orthorhombic Hf5Rh2In4 (Pbam); DFT (r2SCAN); cell volume per atom: 20 A^3/atom; vs experiment: volume 19.88 Å³/atom (diffraction)
tetragonal TaPt3Zn2 (P4/mmm); DFT (r2SCAN); mean atoms-in-molecules (AIM) charge on Ta: 1.29 e; mean atoms-in-molecules (AIM) charge on Pt: -0.84 e; mean atoms-in-molecules (AIM) charge on Zn: 0.62 e
VFe2 (I4/mmm); DFT (r2SCAN); elastic stiffness C11: 272 GPa; elastic stiffness C12: 113 GPa; elastic stiffness C13: 94.4 GPa; elastic stiffness C33: 274 GPa; elastic stiffness C44: 98.9 GPa; elastic stiffness C66: 114 GPa
monoclinic Mo2N3 (Cm); DFT (r2SCAN); reflectance at a wavelength of 450 nm: 43 %; reflectance at a wavelength of 550 nm: 44 %; reflectance at a wavelength of 633 nm: 45 %; reflectance at a wavelength of 650 nm: 45 %
cubic rubidium hexaiodopalladate(IV) (Rb2PdI6) (Fm-3m); r2SCAN+rVV10; DOS at the Fermi level: 0.16 per eV per atom
triclinic C8H11BO4 (P-1); r2SCAN + SOC; valence-band spin-splitting energy: 0.00 meV; VB spin-splitting coefficient α: 0.00 eV Å; conduction band spin-splitting energy: 0.00 meV; spin-splitting parameter α of the conduction band: 0.00 eV Å
TiFe3Si2 (P-3m1); DFT (r2SCAN); VB1–VB2 splitting: 0.15 eV
triclinic K2LiNp3S8 (P1); r2SCAN+rVV10; N_v at 300 K: 9.7e+19 cm^-3; separation of the two highest valence bands in the VBM spin channel: 0.01 eV; energy distance to the opposite-spin VBM: 0.76 eV
tetragonal ZrAuSn2 (P4/mmm); DFT (r2SCAN); reflectance at a wavelength of 450 nm: 58 %; reflectance at a wavelength of 550 nm: 61 %; reflectance at a wavelength of 633 nm: 58 %; reflectance at a wavelength of 650 nm: 59 %
rhombohedral tristrontium dibismuthide (Sr3Bi2) (R-3); r2SCAN+rVV10 (remark: metallic, and in good metals electrons carry most of the heat); bulk/shear modulus ratio: 1.65; longitudinal acoustic velocity: 3.09 km s⁻¹; speed of sound (transverse waves): 1.79 km s⁻¹; Debye-averaged speed of sound: 1.98 km s⁻¹; T_Debye: 173 K; κ_L,min: 0.32 W/(m K)
trigonal BaLaPt2As2 (P-3m1); DFT (r2SCAN); CIELAB lightness L*: 66; CIELAB red-green coordinate a*: 5; CIE 1976 b* coordinate: 9; C* (CIELAB color): 11
C17H13Cl2NO4 (P-1); r2SCAN+rVV10; hole effective mass at 5° from [110]: 6.8 m0; hole mass 4° off the ab-plane normal: 29 m0
tetragonal Mg14CoVO16 (P4/mmm); r2SCAN+U; mean atoms-in-molecules (AIM) charge on Mg: 1.74 e; mean atoms-in-molecules (AIM) charge on Co: 1.32 e; mean atoms-in-molecules (AIM) charge on V: 1.45 e; mean atoms-in-molecules (AIM) charge on O: -1.70 e
orthorhombic BaSm2ZnO5 (Pnma); DFT (r2SCAN); elastic stiffness C11: 231 GPa; elastic stiffness C12: 75.3 GPa; elastic stiffness C13: 92.5 GPa; elastic stiffness C22: 275 GPa; elastic stiffness C23: 73.5 GPa; elastic stiffness C33: 205 GPa
RbKAgCl3 (P21/m); r2SCAN+rVV10; VB1–VB2 splitting: 0.03 eV
YbZn2Sb2 (P-3m1); r2SCAN+rVV10; DOS at the Fermi level: 0.23 per eV per atom